## hexagonal NaSnP (No. 186)
rev-vdW-DF2 results
volume per atom: 25.6 Å³/atom

## orthorhombic KZrF₅ (No. 71), -1.5% biaxial strain in the (001) plane
hybrid DFT (HSE06) results
calculated bandgap energy: 8.32 eV

## rhombohedral Cd₂Zn₂S₃Te (No. 160)
hybrid DFT (HSE06) results
calculated lowest direct band-gap energy E_dir: 0.518 eV

## ScCdNi4 (F-43m)
DFT (r2SCAN) results
lowest Γ-point phonon frequency excluding acoustic modes (imaginary reported as negative): 135.2 cm⁻¹

## rhombohedral Hg₂Zn₅S₄Se₃ (No. 160)
DFT (r2SCAN) results
heat of formation: -0.69 eV atom⁻¹

## Nb2N (R-3m)
WC results
calculated bandgap energy: 0.00 eV
lab value: Nb2N (phase not stated): band gap 0 eV (a metal, no gap)

## cubic MgLaYAl (No. 216)
DFT (r2SCAN) results
heat of formation: -0.31 eV atom⁻¹

## tetragonal PtPd (No. 141)
TM results
density of states within about 0.2 eV of the Fermi energy: 1.914 states/eV per atom
mean Fermi speed: 2.841 10⁵ m/s

## orthorhombic MgCdCu₄O₆ (No. 25)
SevenNet-l3i5 (machine-learned potential) results
volume per atom: 11.4 Å³/atom

## rhombohedral CsClF₆ (No. 166)
revTPSS results
volume per atom: 18.4 Å³/atom

## monoclinic Cu₂CdSnSTe₃ (No. 8)
DFT (PBEsol) results
Debye temperature Θ_D from the average sound velocity: 207.2 K

## Na2TlPS4 (I-42m)
DFT (PBEsol) results
volume per atom: 24.2 Å³/atom

## tetragonal LaAuN (No. 129)
HISS results
volume per atom: 18.3 Å³/atom

## cubic Ra₂CdSeO₆ (No. 225)
DFT (r2SCAN) results
remark: doubtful: the gap is so narrow that the bands may be inverted
m_e*: 0.15 m0

## hexagonal WN (No. 189), on the lattice of TaN
DFT (r2SCAN) results
ρλ figure of merit for c-axis transport: 6.696 10⁻¹⁶ Ω m²

## orthorhombic Ti₂TaAl₅ (No. 47)
MS-PBEl results
heat of formation: -0.37 eV atom⁻¹

## orthorhombic TiV₂Ga₃ (No. 65)
MS-PBEl results
heat of formation: -0.39 eV atom⁻¹

## Ga2MoWO8F2 (P-4m2), -0.8% uniaxial strain along [100]
PET-OMat-S+D3(BJ) (machine-learned potential) results
volume per atom: 13.4 Å³/atom

## hexagonal diamond Si (P63/mmc), +3% shear strain between [1-100] and [0001]
modified Tersoff (force field) results
remark: without LO-TO splitting
highest optical phonon frequency at Γ: 623 cm⁻¹
lab value: unstrained Si (4-layer polytype, P63/mmc): highest zone-centre phonon 516 cm⁻¹ (powder, Raman at room temperature)

## Rh5Zn (P4/mmm), +2.4% biaxial strain in the (001) plane
DFT (PBEsol) results
remark: without LO-TO splitting
highest optical phonon frequency at Γ: 239 cm⁻¹

## CuGaW2O6 (R3)
hybrid DFT (HSE06) results
volume per atom: 10.5 Å³/atom

## monoclinic InGaAl₂N₃Sb (No. 6)
hybrid DFT (HSE06) results
volume per atom: 16.9 Å³/atom

## tetragonal CaNi₃B (No. 99), on the lattice of CaPt3B
DFT (r2SCAN) results
calculated bandgap energy: 0.00 eV

## orthorhombic Co₄GaAl₂Sn (No. 47)
hybrid DFT (HSE06) results
calculated bandgap energy: 0.00 eV